At the DFT-r2SCAN level, rutile (TiO2) shows an energy of formation of -3.31 eV/atom. Experimentally, it has a formation enthalpy of -945 kJ/mol (rutile, 298 K). According to r2SCAN+rVV10, orthorhombic ScOF (Pbca, no. 61) has a volume of 11.3 Å³/atom. Experiment gives ScOF (P21/c) a volume of 11.46 Å³/atom (diffraction). At the DFT-r2SCAN level, Ca2Cu10H (Amm2) shows a density of 6.65 g/cm³, a cohesive energy of 3.60 eV/atom and a states at Fermi level of 0.295 per eV per atom. At the r2SCAN+rVV10 level, TlCuHfSe3 (Cmcm) shows a volume of 23.2 Å³/atom. At the vdW-DF3-opt2 level, rhombohedral Cs3Br2 (R-3m, no. 166) shows a density of 3.19 g/cm³, an energy above competing phases of 30 meV/atom and a states at Fermi level of 0.27 per eV per atom. At the DFT-r2SCAN level, hexagonal Ga2SrO4 (P6322, no. 182) shows an energy of formation of -2.37 eV/atom. According to r2SCAN+rVV10, zincite (ZnO) has a net moment of 0.00 μB/atom. In experiments on ZnO (P63mc), the saturation moment per atom is 0.0045 μB (298 K, defect-induced, 480 nm sputtered oxygen-tuned film; thicker films diamagnetic, SQUID magnetometry). At the DFT-HSE06 level, hexagonal SnMgNa2 (P63/mmc, no. 194) shows a theoretical band gap of 0.26 eV. According to DFT-r2SCAN, a (001) slab of orthorhombic NiLaSi2 (Cmcm, no. 63) (nonmagnetic calculation) has a surface energy of 1.35 J/m2. At the DFT-r2SCAN level, tetragonal VNa3O4 (P-421c, no. 114) shows a density of 2.97 g/cm³, an energy above competing phases of 42 meV/atom and a cohesive energy of 4.71 eV/atom. As measured, VNa3O4 (cubic) has a density of 2.722 g/cm³. According to r2SCAN+rVV10, orthorhombic Cs2Te (Pnma, no. 62) has an energy of formation of -1.26 eV/atom. Measurements on Cs2Te (Pnma) find a formation enthalpy of -363 kJ/mol (at 298.15 K, by solution calorimetry). At the DFT-HSE06 level, tetragonal AlTlO2 (I-42d, no. 122) shows a theoretical least direct gap of 3.71 eV, a density of 7.15 g/cm³ and an energy above competing phases of 15 meV/atom.